First-principles data

We ran r2SCAN on a neutral Ir vacancy in TiIrO4 (space group Cmmm) (24-atom cell) and found that its D(E) averaged from about 0.4 eV below to about 0.4 eV above E_F is 0.488 states/eV per atom.

When a neutral Mo-on-Ti antisite defect in TiMoS2Se2 (space group P3m1) (periodic cell with 24 atoms) is calculated with rev-vdW-DF2, the D(E) averaged from about 0.4 eV below to about 0.4 eV above E_F is 0.357 states/eV per atom.

When LaFeNi4 (space group P-6m2) is calculated with MS2, the D(E) averaged from about 0.4 eV below to about 0.4 eV above E_F is 0.745 states/eV per atom, the spin polarization near the Fermi level is -51.29 % and the maximum site-projected spin moment is 2.737 μB. Experimentally, LaFeNi4 (alloy, P6/mmm) has an ordered moment of 2.11 μB (for Fe, 20 K, neutron powder diffraction).

We ran LDA on ZrTiVN3 (space group P3m1) and found that its D(E) averaged from about 0.4 eV below to about 0.4 eV above E_F is 0.541 states/eV per atom.